- cotunnite-type MgH2: r2SCAN (remark: without LO-TO splitting) maximum zone-center phonon frequency (no LO-TO splitting) 1305 cm⁻¹
- In5P2As3 [Cm], at 6 GPa: PBEsol volume 25 Å³ per atom
- SrCdNBr [R-3m]: DD-PBE0 computed Eg^dir 2.153 eV
- ZrSn2S6 [R-3], on the lattice of ZrSn2Se6: SCAN+rVV10 computed Eg^dir 0.989 eV
- TaAlSi [Fdd2]: LDA DOS within ~0.2 eV of EF 0.308 states/eV per atom
- LiC2O2 [C2/m], (010) biaxial strain, ε∥ = +2%, ε⊥ = 0: PBEsol lowest zone-center optical phonon frequency (negative if imaginary) 91.40 cm⁻¹
- Ruddlesden-Popper Ba2ZrO4: PET-OMAD-S (machine-learned potential) volume 17 Å³ per atom; vs experiment: volume 17.16 Å³/atom (diffraction)
- ZrNiZnAl [P-6m2]: PBEsol (remark: without LO-TO splitting) maximum zone-center phonon frequency (no LO-TO splitting) 340 cm⁻¹
- TiNi2 [Fd-3m], [001] axis strained uniaxially by +1.6%: r2SCAN computed band gap 0.0 eV
- SnPb3 [P-4m2]: SG4 volume 40 Å³ per atom
- Ag2CuSn [Amm2]: PBEsol volume 18 Å³ per atom
- MoWO6 [Pma2]: PET-OMAD-S (machine-learned potential) (remark: doubtful: the cell and its end members may not have kept one structure) alloy formation enthalpy from the Pbcm parent compounds WO3 and MoO3 3.353 meV atom⁻¹
- Na2LiAlI4 [I4/mmm]: r2SCAN volume 33 Å³ per atom
- Sr2CuSn3 [Cm]: HSE06 DOS within ~0.2 eV of EF 0.390 states/eV per atom, Hill-averaged shear modulus GH 14.90 GPa, polycrystalline Young's modulus (Hill) 39.78 GPa, Hill-averaged Poisson ratio 0.335, isotropic aggregate VP 3.187 km/s, polycrystalline transverse sound velocity 1.587 km/s
- WTaRuNi [Pmmm], same cell size and shape as WMoRuNi: r2SCAN DOS within ~0.2 eV of EF 0.654 states/eV per atom, mean Fermi velocity ⟨vF⟩ 5.360 10⁵ m/s, highest spin magnetic moment among all atomic sites 0.000 Bohr magnetons, direction-averaged Drude plasma frequency 6.933 eV, bulk resistivity × MFP, directional mean 6.664 10⁻¹⁶ Ω m²
- Y2AsTe [R3m]: SCAN+rVV10 volume 27 Å³ per atom
- HfVS2Te2 [P-6m2]: rVV10 (remark: without LO-TO splitting) maximum zone-center phonon frequency (no LO-TO splitting) 356 cm⁻¹
- Sc3Pd2Zn [P4/mmm]: HISS lowest zone-center optical phonon frequency (negative if imaginary) 88.11 cm⁻¹
- Ba2ZnAl [R3m]: PET-OMAD-S (machine-learned potential) lowest zone-center optical phonon frequency (negative if imaginary) 50.03 cm⁻¹
- Mg2TiGeSe6 [R3]: PET-OMAD-S (machine-learned potential) enthalpy of formation -0.8 eV per atom
- AlScN2 [C2/m], +3% biaxial strain in the (100) plane: SevenNet-l3i5 (machine-learned potential) energy relative to the unstrained structure 25.25 meV atom⁻¹, direction-averaged in-plane stress σip (positive for tension) 12.40 GPa
- MgMoSe4 [C2/c], (010) biaxial strain, ε∥ = +3%, ε⊥ = 0: r²SCAN+rVV10 energy relative to the unstrained structure 12.38 meV atom⁻¹, direction-averaged in-plane stress σip (positive for tension) 2.597 GPa
- Ca2La2Ir3RuSn4 [Fmm2]: PET-MAD-S 1.6 (machine-learned potential) bulk modulus K 62 GPa
- HfTi2Ga [Pmmm]: GAM (remark: without LO-TO splitting) maximum zone-center phonon frequency (no LO-TO splitting) 254 cm⁻¹